Computed values

Crystal; Space group; Method; Volume [Å³ per atom]; lab value
Yb4Rh7As6; Im-3m; DFT (r2SCAN); 17; volume = 16.54 Å³/atom (diffraction)
Zn(OH)2; P212121; r2SCAN+rVV10; 10; volume = 10.65 Å³/atom (5 K, diffraction)
VS; P63/mmc, #194; DFT (r2SCAN); 16; volume = 14.21 Å³/atom (diffraction)
RhSbO4; P-421m; DFT (r2SCAN); 11; -